DFT results

Formula	Symmetry	Case	measured	Method	Remark	Result
CuAu-ordered In0.5Ga0.5Sb	-	-	-	r2SCAN+D4	doubtful: it includes the strain energy of another functional's geometry	total-energy difference E − E_C222 -207.6 meV/atom
AlSb	-	-	smallest direct gap = 2.3 eV (300 K)	HSE06@PBE	-	calculated min. direct gap 1.935 eV
ordered Hf0.5Ti0.5N	P-6m2	-	-	DFT-PBEsol	doubtful	mean magnitude of the group velocity on the Fermi surface 4.235 10⁵ m/s
W3ZrS4Se4	P3m1	-	-	PBE+D3(BJ)	-	heat of formation -0.84 eV atom⁻¹
Pb2SSe	P4/nmm	started as Pmn21	-	DFT-r2SCAN	doubtful: it includes the strain energy of another functional's geometry	total-energy difference E − E_P4/nmm -0.91 meV/atom
rocksalt SiC	Fm-3m	-	SiC (R3m): volume = 10.35 Å³/atom (diffraction)	DFT-r2SCAN	-	cell volume per atom 8.2 Å^3/atom
ordered Sn0.5Si0.5O2	P2	uniaxial strain ∥ [010]: +1%	-	HSE06@PBE	-	calculated min. direct gap 4.064 eV
WMo3S6Se2	Cm	-	-	r2SCAN+D3(BJ)	-	cell volume per atom 18.5 Å^3/atom